compound & space group & system & functional & volume [A^3/atom] & lab value \\
\hline
SrBiAsO$_6$ & No. 149 & - & SevenNet-0+D3(BJ) (machine-learned potential) & 14.4 & - \\
VP2 & P6/mmm & - & HSE12s & 12.7 & - \\
zinc-blende aluminium nitride & - & +2% (001) biaxial strain & PBEsol & 10.7 & unstrained AlN (P63mc): volume = 10.43 Å³/atom (diffraction) \\
Ga$_2$AlBN$_4$ & No. 111 & +0.75% (001) biaxial strain & PBEsol & 9.6 & - \\
Ge4S2SeTe & Cm & at 1 GPa & MACE-MPA-0 (machine-learned potential) & 22.9 & - \\
Ca$_4$AsP$_{11}$ & No. 1 & - & HSE06 & 22.5 & - \\
Mg2SnSiN4 & I-42m & - & PBEsol & 12.1 & - \\
NaLiAg$_2$HfS$_4$ & No. 111 & -2% (001) biaxial strain & rev-vdW-DF2 & 24.3 & - \\
Zr$_2$N$_2$S & No. 139 & - & PBEsol & 20.2 & Zr2N2S (P-3m1): volume = 14.43 Å³/atom (diffraction) \\
K4GaBr5 & I4 & +2% biaxial strain in the (001) plane & WC & 35.6 & - \\
double perovskite Ba$_2$ErBiO$_6$ & - & - & PBEsol & 15.6 & - \\
ZnHgAl & No. 129 & - & r2SCAN & 18.6 & - \\